DFT results

Task: estimate the r2SCAN+rVV10 result for L-Mg2NF.
Answer: magnetic moment 0.00 μ_B/atom

Q: What does PBEsol give for Pt5AlP (space group P4/mmm)?
A: The electron-phonon resistivity at 300 K is 19.7 μΩ·cm.

Task: estimate the r2SCAN+rVV10 result for KCuZrSe3 (space group Cmcm).
Answer: lowest optical phonon frequency at Γ 43 1/cm, highest optical phonon frequency for q → 0 including the nonanalytic term 251 1/cm and average frequency of the IR-active modes 58 1/cm

Q: What does r2SCAN+rVV10 give for Zr3Al2C4 (space group R-3m)?
A: The D_calc is 5.61 g/cm³, the cohesive energy (E_coh) is 6.95 eV/atom and the DOS at EF is 0.234 per eV per atom.

Task: estimate the HSE06 result for InSnF3 (space group P21/c).
Answer: theoretical direct band gap 2.68 eV

Q: What does r2SCAN give for SnTaO3F (space group Cc)?
A: The D_calc is 7.03 g/cm³, the formation energy with respect to competing phases is 11 meV/atom and the cohesive energy (E_coh) is 6.05 eV/atom.

Task: estimate the r2SCAN+rVV10 result for alpha-lithium metaborate.
Answer: lowest optical phonon frequency at Γ 116 1/cm and highest optical phonon frequency for q → 0 including the nonanalytic term 1608 1/cm

Task: estimate the r2SCAN result for CuGeBO4 (space group I-4).
Answer: ΔHf -1.70 eV/atom

Task: estimate the r2SCAN result for Li3TlP (space group P-3m1).
Answer: D_calc 4.55 g/cm³, formation energy with respect to competing phases 111 meV/atom, cohesive energy (E_coh) 2.57 eV/atom and DOS at EF 0.23 per eV per atom

Q: What does r2SCAN give for LuAl2B6 (space group P6/mmm)?
A: The atomic volume is 9.2 A^3/atom.

Task: estimate the r2SCAN result for Na2GeWN4 (space group Pc).
Answer: ΔHf -0.54 eV/atom

Q: What does r2SCAN+rVV10 give for Sr4SiI4 (space group C2/m)?
A: The atomic volume is 40.1 A^3/atom.

Task: estimate the r2SCAN+rVV10 result for Zr(OH)2F2·5H2O (space group P-1).
Answer: theoretical energy band gap 5.69 eV

Task: estimate the r2SCAN result for W3Be2 (space group P4/mbm).
Answer: magnetic moment 0.00 μ_B/atom

Q: What does r2SCAN, of the electrons alone, at long wavelengths give for bismuth selenochloride (BiSeCl) (space group Pnma)?
A: The linear birefringence is 0.474 and the refr. index is 2.833.

Task: estimate the r2SCAN, averaged at 300 K result for CuGaI4 (space group Pban).
Answer: mean hole effective mass mh* 1.27 m0

Q: What does r2SCAN give for CsLaO2 (space group P63/mmc)?
A: The strongest IR peak position is 188 1/cm, the integrated intensity of the strongest infrared band is 2195 km/mol per formula unit, the total integrated infrared absorption intensity per unit volume is 34.89 km/mol per Å³, the fraction of the total IR intensity in the strongest line is 74 % and the highest zone-centre vibrational wavenumber excluding the longitudinal-optical (LO) shift is 431 1/cm.

Task: estimate the r2SCAN result for HfNbCo3Ga (space group R3m).
Answer: magnetic moment 0.94 μ_B/atom

Q: What does r2SCAN give for Nb8C7 (space group Fm-3m)?
A: The atomic volume is 11.9 A^3/atom.

Task: estimate the r2SCAN result for Hf2AlGe2 (space group P-3m1).
Answer: magnetic moment 0.00 μ_B/atom

Q: What does r2SCAN+rVV10 give for Ag2BeGeTe4 (space group I-4)?
A: The largest principal effective mass of holes is 0.52 m0, the energy separation to the next band at the valence band maximum is 0.19 eV, the minimum CB to CB+1 separation ΔE_min around the CBM is 1.92 eV, the minimum splitting between the top two valence bands near the VBM is 0.11 eV and the maximum electron or hole effective mass over all directions is 0.52 m0.

Q: What does HSE06 give for TlBiF4 (space group P4/mmm)?
A: The theoretical energy band gap is 4.59 eV.

In experiments on CuGa5Se8 (P-42m), the electronic permittivity is 7 (polycrystal, 295 K, Sellmeier fit to ellipsometric refractive index).
Q: What does r2SCAN give for CuGa5Se8 (space group P-42m)?
A: The electronic part of the relative permittivity at the r²SCAN level is 7.75.

Task: estimate the HSE06 result for Cs2LiLuBr6 (space group Fm-3m).
Answer: theoretical energy band gap 5.63 eV

Q: What does the Bethe-Salpeter equation (on r2SCAN's bands) give for L-SbOF (space group Pnma)?
A: The Bethe-Salpeter binding energy Eb of the first singlet exciton is 0.505 eV and the ΔEST is 582.6 meV.

Q: What does Boltzmann equation in PET-MAD, on a structure that the potential relaxed and DFT didn't give for Rb2NaSbO3 (space group P213) (temperature: 300)?
A: The relative coherence contribution to the lattice thermal conductivity at 300 K (BTE, machine-learned potential) is 44 %, the 4-phonon scattering normalised by total scattering for heat-transporting modes at 300 K (phonon Boltzmann equation, MLFF) is 16 % and the Λ at κ_cum/κL = 0.5 (MLP-based phonon BTE, 300 K) is 6.1 nm.

Task: estimate the r2SCAN result for Na2Au2Sn (space group R-3m).
Answer: ΔHf -0.29 eV/atom

Task: estimate the r2SCAN with the coupling to phonons result for LuYRh2 (space group Fm-3m).
Answer: electronic heat capacity coefficient γel (r2SCAN functional) 3.89 mJ/(mol K²)

Task: estimate the PBEsol, quasi-harmonic to first order result for ZnAl7 (space group Fm-3m).
Answer: mean linear thermal expansivity at 300 K calculated with the PBEsol functional 22.1 10⁻⁶/K and thermodynamic Gruneisen parameter γth from PBEsol at T = 300 K 2.16

Q: What does r2SCAN give for AgCrGeS4 (space group Imma)?
A: The D_calc is 4.48 g/cm³, the formation energy with respect to competing phases is 30 meV/atom and the cohesive energy (E_coh) is 3.72 eV/atom.

Task: estimate the DD-r2SCANH with spin-orbit coupling result for tantalum oxytribromide (TaOBr3) (space group Immm).
Answer: offset of the lowest direct gap above the band gap computed with DD-r²SCANH 0.00 eV

Q: What does r2SCAN give for Th3C2N (space group P-3m1)?
A: The atomic volume is 18.8 A^3/atom.